{"formula": "Be1 Cd1 O2", "sg": "Pmn2₁", "xc": "M06-SX", "computed minimum direct band gap [eV]": 3.107}
{"formula": "zinc metagermanate", "sg": "Amm2", "xc": "PBEsol", "remark": "without LO-TO splitting", "highest optical phonon frequency at Γ [1/cm]": 818}
{"formula": "As2 Be1 Mg3 O1", "sg": "P4/mmm", "xc": "MACE-MPA-0 (machine-learned potential)", "lowest ω_opt(Γ) (< 0 if imaginary) [1/cm]": -251.4}
{"formula": "Ca8 Ge1 P2 Sn1", "sg": "I4/mmm", "case": "at 3 GPa", "xc": "PBEsol", "mean atomic volume [Å³/atom]": 27.0}
{"formula": "Ga4 Hf1 Zr3", "sg": "Cm", "xc": "PET-OMAD-S (machine-learned potential)", "formation energy [eV atom⁻¹]": -0.66}
{"formula": "Cd5 Cu1", "sg": "P4/mmm", "xc": "PET-MAD-S 1.6 (machine-learned potential)", "formation energy [eV atom⁻¹]": 0.03}
{"formula": "Al8CoPtNi2", "sg": "C2/m", "xc": "HSE06", "computed band gap Eg [eV]": 0.00}
{"formula": "Ga2 Pt1 Rh3", "sg": "P2/m", "case": "+2% biaxial strain in the (001) plane", "xc": "r2SCAN", "maximum first-shell Pt–neighbour separation r_max [Å]": 2.908, "out-of-plane strain normal to (001) [%]": -1.651}
{"formula": "Bi1 Pd3", "sg": "Pmmn", "case": "on the lattice of Pd3Sn", "xc": "PBEsol", "lowest ω_opt(Γ) (< 0 if imaginary) [1/cm]": 72.66}
{"formula": "Na3Cu2AuC6", "sg": "C2/m", "xc": "PET-MAD-S 1.6 (machine-learned potential)", "θD from elastic constants [K]": 319.6}
{"formula": "Hf1 O1 Zr2", "sg": "Cmmm", "xc": "SOGGA", "D(E) averaged from about 0.2 eV below to about 0.2 eV above EF [states/eV per atom]": 0.425, "avg. Fermi velocity vF [10⁵ m/s]": 4.360, "free-carrier plasma energy averaged over all directions [eV]": 3.841, "orientationally averaged ρλ figure of merit [10⁻¹⁶ Ω m²]": 17.26}
{"formula": "GeSi5C5Sn", "sg": "P3m1", "case": "+0.8% biaxial strain in the (0001) plane", "xc": "r2SCAN", "computed band gap Eg [eV]": 0.00}
{"formula": "AgHgAlTe3", "sg": "Cm", "xc": "TM", "remark": "doubtful", "orientationally averaged effective hole mass (harmonic average) [m_e]": 0.148}
{"formula": "Ni3 Rh1", "sg": "I4/mmm", "case": "on the lattice of CoNi3", "xc": "r2SCAN", "D(E) averaged from about 0.2 eV below to about 0.2 eV above EF [states/eV per atom]": 0.976, "avg. Fermi velocity vF [10⁵ m/s]": 3.186, "spin polarisation near the Fermi level [%]": -60.43, "largest atomic spin magnetic moment [Bohr magnetons]": 0.815}
{"formula": "Al1 Mo6 Rh1", "sg": "Pm3̄", "xc": "r2SCAN", "D_calc [g/cm^3]": 9.648, "average nearest-neighbor distance [Å]": 2.531, "lattice constant a [Å]": 4.952, "mean Rh-site bond distance (CN = 12) [Å]": 2.774}
{"formula": "Bi1 S4 Sb3 Se2", "sg": "Cm", "xc": "r2SCAN+D3(BJ)", "average bond length from Se to its 3 closest atoms [Å]": 2.784}
{"formula": "La2C", "sg": "P-3m1", "xc": "r2SCAN-L", "mean atomic volume [Å³/atom]": 27.8}
{"formula": "H4 S2 Se1 Te1 Y4", "sg": "C2/m", "xc": "DD-r2SCANH", "computed minimum direct band gap [eV]": 2.991}
{"formula": "Al4 Cu1 Pt1 Ta4", "sg": "Amm2", "xc": "PET-OMat-S (machine-learned potential)", "mean atomic volume [Å³/atom]": 16.0}
{"formula": "Hf1 Se2 Te2 Ti1", "sg": "P2/m", "xc": "optB88-vdW", "mean atomic volume [Å³/atom]": 27.4}
{"formula": "Al1 In1 P2", "sg": "Pmn2₁", "experiment": "In0.5Al0.5P (zincblende random alloy, F-43m): smallest direct gap = 2.6 eV (film, low-temperature optical absorption)", "xc": "r2SCAN", "computed band gap Eg [eV]": 1.85}
{"formula": "SiGe3S8", "sg": "P1", "xc": "LDA", "remark": "doubtful: it includes the strain energy of another functional's geometry", "formation energy [eV atom⁻¹]": -0.47}
{"formula": "Ca1 Mg7 Se8", "sg": "F4̄3m", "xc": "r2SCAN", "mean atomic volume [Å³/atom]": 27.3}
{"formula": "K1 Rh1 Se2", "sg": "R3̄m", "xc": "rev-vdW-DF2", "mean atomic volume [Å³/atom]": 22.8}